Calculated properties

Within HSE06, PuCaRbBr6 (P-31c, trigonal) is found to have a calculated lowest direct bandgap of 3.53 eV.
Within HSE06, TiCs2Te2Se (P-1, triclinic) is found to have a calculated lowest direct bandgap of 1.67 eV, a calculated E_g (with SOC) of 1.61 eV and a calculated lowest direct bandgap including spin-orbit interaction of 1.61 eV.
NpThK2O6 (Fm-3m, cubic) was studied in HSE06, where its calculated lowest direct bandgap equals 3.90 eV.
Ag3VF8 (C222) was studied in r2SCAN, where its calculated lowest direct bandgap equals 0.18 eV.
FePaMoO6 (P-31c) was studied in HSE06, where its calculated lowest direct bandgap equals 0.80 eV.
Rb4B9S9 (P-1, triclinic) was studied in HSE06, where its calculated lowest direct bandgap equals 4.10 eV and its calculated E_g (with SOC) equals 4.06 eV.
Within GW (G0W0@r2SCAN), FeCaSi2O6 (C2/c, monoclinic) is found to have a calculated lowest direct bandgap of 3.12 eV, a calculated E_g (with SOC) of 3.11 eV, a renormalisation factor Z at the valence-band maximum of 0.63 and a Z_CBM of 0.65.
IrRaK2O4 (I-4m2, tetragonal) was studied in HSE06, where its calculated lowest direct bandgap equals 2.35 eV.
PuCrMgO6 (P21/c, monoclinic) was studied in HSE06, where its calculated lowest direct bandgap equals 2.51 eV.
Within HSE06, Sr2MnSnO6 (P4/mmm) is found to have a calculated lowest direct bandgap of 1.68 eV and a calculated E_g (with SOC) of 1.67 eV.
GeSe (germanium selenide) (I4/m, tetragonal) was studied in HSE06, where its calculated lowest direct bandgap equals 1.73 eV and its calculated E_g (with SOC) equals 1.51 eV. Experimentally, GeSe (Pnma) has a smallest direct gap of 1.15 eV (single crystal, room-temperature absorption). Experimentally, GeSe (orthorhombic distorted rocksalt, Pnma) has a band gap of 1.1 eV.
CaZrO3 (calcium zirconate) (R3c, rhombohedral) was studied in GW (G0W0@r2SCAN), where its calculated lowest direct bandgap equals 6.83 eV, its renormalisation factor Z at the valence-band maximum equals 0.77, its Z_CBM equals 0.82, its calculated E_g (with SOC) equals 6.70 eV and its calculated lowest direct bandgap including spin-orbit interaction equals 6.79 eV.
Within HSE06, C18H24CuN2O16S2 (P-1, triclinic) is found to have a calculated lowest direct bandgap of 4.22 eV.
Within HSE06, VCrLi2Se4 (P2/m, monoclinic) is found to have a calculated lowest direct bandgap of 0.92 eV.
O2ZrF5 (Cmmm, orthorhombic) was studied in HSE06, where its calculated lowest direct bandgap equals 1.21 eV.
Tl3Np3TiS8 (R-3m) was studied in HSE06, where its calculated lowest direct bandgap equals 0.22 eV.
Pb(OH)Cl (Pnma) was studied in HSE06, where its calculated lowest direct bandgap equals 4.50 eV, its calculated E_g (with SOC) equals 4.12 eV and its calculated lowest direct bandgap including spin-orbit interaction equals 4.17 eV.
NbCo3O8 (P1, triclinic) was studied in HSE06, where its calculated lowest direct bandgap equals 2.29 eV.
NbBaRbSe4 (P21/m, monoclinic) was studied in HSE06, where its calculated lowest direct bandgap equals 2.57 eV and its calculated E_g (with SOC) equals 2.50 eV.
ScSeO3Br (Pnma, orthorhombic) was studied in r2SCAN, where its calculated lowest direct bandgap equals 3.88 eV.
Within HSE06, Cs2ReCl4F2 (C2/m) is found to have a calculated lowest direct bandgap of 3.00 eV.
Within GW (G0W0@r2SCAN), Be2BaN2 (I4/mcm, tetragonal) is found to have a calculated lowest direct bandgap of 2.76 eV, a renormalisation factor Z at the valence-band maximum of 0.76, a Z_CBM of 0.82, a calculated E_g (with SOC) of 2.72 eV and a calculated lowest direct bandgap including spin-orbit interaction of 2.76 eV.
Sc2Se3 (scandium(III) selenide) (Fddd, orthorhombic) was studied in GW (G0W0@r2SCAN), where its calculated lowest direct bandgap equals 2.03 eV, its renormalisation factor Z at the valence-band maximum equals 0.77, its Z_CBM equals 0.74, its calculated E_g (with SOC) equals 1.88 eV and its calculated lowest direct bandgap including spin-orbit interaction equals 1.88 eV. As measured, it has a band gap of 2.13 eV.
Within HSE06, NiGeO3 (R-3, rhombohedral) is found to have a calculated lowest direct bandgap of 4.87 eV.
Within r2SCAN+rVV10, AcSm2Cs3Se6 (C2/m, monoclinic) (remark: 4f levels left out) is found to have a calculated lowest direct bandgap of 2.56 eV, a calculated E_g (with SOC) of 2.14 eV and a calculated lowest direct bandgap including spin-orbit interaction of 2.47 eV.
LuYN2 (R-3m) was studied in r2SCAN, where its calculated lowest direct bandgap equals 0.94 eV.
Within r2SCAN, Sn2Mg6Si (Immm, orthorhombic) is found to have a calculated lowest direct bandgap of 0.42 eV and a calculated E_g (with SOC) of 0.20 eV.
BaCaF4 (I41/amd) was studied in HSE06, where its calculated lowest direct bandgap equals 8.97 eV and its calculated E_g (with SOC) equals 8.73 eV.
Sb2O9S2 (P41212, tetragonal) was studied in HSE06, where its calculated lowest direct bandgap equals 5.83 eV, its calculated E_g (with SOC) equals 5.52 eV and its calculated lowest direct bandgap including spin-orbit interaction equals 5.69 eV.
Within HSE06, PdFr2F4 (P4/mmm, tetragonal) is found to have a calculated lowest direct bandgap of 4.16 eV, a calculated E_g (with SOC) of 4.11 eV and a calculated lowest direct bandgap including spin-orbit interaction of 4.11 eV.
Within HSE06, C9H7CrO3 (P-1, triclinic) is found to have a calculated lowest direct bandgap of 3.05 eV and a calculated E_g (with SOC) of 3.01 eV.
NiRaH6 (R-3m, rhombohedral) was studied in HSE06, where its calculated lowest direct bandgap equals 3.60 eV, its calculated E_g (with SOC) equals 3.41 eV and its calculated lowest direct bandgap including spin-orbit interaction equals 3.54 eV.